[EAM (force field)] NiAl3 (Pmmm): frequency of the lowest Γ-point optical mode (negative values denote imaginary frequencies) = 156.7 1/cm
[rev-vdW-DF2] YLuCl2Br4 (C2): V/N = 32.5 Å³ per atom
[DFT-HSE06] monoclinic NaSbS2 (No. 15): theoretical lowest direct bandgap = 1.649 eV [experiment: NaSbS2 (alloy, Fm-3m): smallest direct gap 2.0 eV (film, optical absorption)]
[DFT-HSE06] ZnCoSe2 (P-4m2) (remark: not the ground state): net magnetic moment μ = 0.75 μB per atom
[BEEF-vdW] Ni2In-type MnFeGe (No. 194), +1% uniaxial strain along [1-100]: net magnetic moment μ = 1.51 μB per atom
[AM05] orthorhombic CdMg2ZnTe4 (No. 25): orientationally averaged effective hole mass (harmonic average) = 0.330 m₀
[DFT-r2SCAN] monoclinic TiSi2O6 (No. 5), +1.8% shear strain between [001] and [010]: orientationally averaged effective hole mass (harmonic average) = 2.658 m₀, E_strained − E_unstrained = 0.317 meV/atom, τ_shear = 0.409 GPa
[EV93] tetragonal PbCd4S5 (No. 139), on the lattice of PbCd4Se5: N(E) within ~0.2 eV of EF = 0.040 states/eV per atom
[PET-OMat-S (machine-learned potential)] Ag5Li4 (I4/mmm): V/N = 17.9 Å³ per atom
[MACE-MPA-0+D3(BJ) (machine-learned potential)] rhombohedral MgZnO2 (No. 166): formation enthalpy = -2.23 eV per atom
[v2-sregTM] hexagonal Ba2PdNiSb2 (No. 187), +2.4% biaxial strain in the (0001) plane, other dimensions held: net magnetic moment μ = 0.08 μB per atom
[DFT-PBEsol] monoclinic KLiMnO2 (No. 12), spins ferromagnetic (remark: doubtful: the gap is so narrow that the bands may be inverted): orientationally averaged effective hole mass (harmonic average) = 1.911 m₀
[LDA (VWN)] tetragonal TaPt2Al5 (No. 139), on the lattice of TaNi2Al5: N(E) within ~0.2 eV of EF = 0.388 states/eV per atom
[rVV10] Ar (Fm-3m), at 4 GPa: ν (Hill average) = 0.333 [experiment: Ar (solid, Fm-3m) at ambient pressure: Poisson's ratio 0.25 (0 K, sonic)]
[BLYP] CaZn5As4 (P-3m1): formation enthalpy = -0.41 eV per atom
[SevenNet-0+D3(BJ) (machine-learned potential)] LuScCu2O2Se2 (P4mm): frequency of the lowest Γ-point optical mode (negative values denote imaginary frequencies) = 44.50 1/cm
[r2SCAN+D3(BJ)] trigonal Ti2Pt3S6Se4 (No. 156): formation enthalpy = -0.85 eV per atom
[HSE06+D3] monoclinic As2SO2 (No. 5): theoretical lowest direct bandgap = 3.982 eV, orientationally averaged effective hole mass (harmonic average) = 1.050 m₀
[DFT-r2SCAN] rhombohedral BaSr2Sc4O9 (No. 166): formation enthalpy = -3.55 eV per atom
[DFT-HSE06] orthorhombic Hf3Ti2In3 (No. 71), +3.6% shear strain between [001] and [100]: N(E) within ~0.2 eV of EF = 0.528 states/eV per atom, E_strained − E_unstrained = 6.214 meV/atom, τ_shear = 2.714 GPa
[DFT-r2SCAN] cubic Sn3P4 (No. 215), +1.6% biaxial strain in the (111) plane, other dimensions held (remark: doubtful): average electron effective mass = 0.21 m₀
[DFT-PBEsol] ZrWCSi (R3m): V/N = 14.3 Å³ per atom
[DFT-r2SCAN] α-Bi2O3 (No. 14), +1.5% biaxial strain in the (001) plane: E_strained − E_unstrained = 2.122 meV/atom, direction-averaged in-plane stress σip (positive for tension) = 1.590 GPa
[DFT-PBEsol] rhodochrosite (MnCO3) (No. 167): theoretical band-gap energy = 2.08 eV